Simulation summary

| Formula | Symmetry | Case | Theory | Remark | Result | observed |
|---|---|---|---|---|---|---|
| Cd4 S1 Se2 Te1 | P3m1, #156 | P3m1 order with 40% unlike pairs | PET-MAD-S 1.6 (machine-learned potential) | - | V/N 29.4 Å³ per atom | - |
| wurtzite SiGe | P63mc | - | LDA | - | V/N 20.6 Å³ per atom | - |
| C3Si5 | Amm2 | - | PBEsol | - | V/N 12.2 Å³ per atom | - |
| ScNbP2 (scandium niobium phosphide) | Pmc2_1, #26 | - | PBE | - | average DOS within approximately ±0.4 eV of the Fermi level 0.561 states/eV per atom | - |
| Hf1 O4 Si1 | P-4m2, #115 | - | PBE | without LO-TO splitting | highest Γ-point phonon frequency 752 1/cm | Hf1 O4 Si1 (I41/amd): highest zone-centre phonon = 1018 cm⁻¹ (Raman spectroscopy) |
| BaPbZr2O6 | Cm | - | MACE-MPA-0 (machine-learned potential) | - | ΔE_f -2.98 eV atom⁻¹ | - |
| γ-MoC | - | at 12 GPa | LDA (VWN) | - | average DOS within approximately ±0.2 eV of the Fermi level 0.210 states/eV per atom; average Fermi velocity 5.700 10⁵ m/s; polarization-averaged intraband plasma energy 4.322 eV; ħω_p,ab 4.479 eV; bare c-axis plasma frequency ω_p,c 3.991 eV; direction-averaged ρλ 16.00 10⁻¹⁶ Ω m² | - |
| KBSi2O6 | P212121 | at 4.5 GPa | r2SCAN+D3(BJ)-ATM | - | V/N 11.4 Å³ per atom | KBSi2O6 (P212121) at ambient pressure: volume = 12.23 Å³/atom (diffraction) |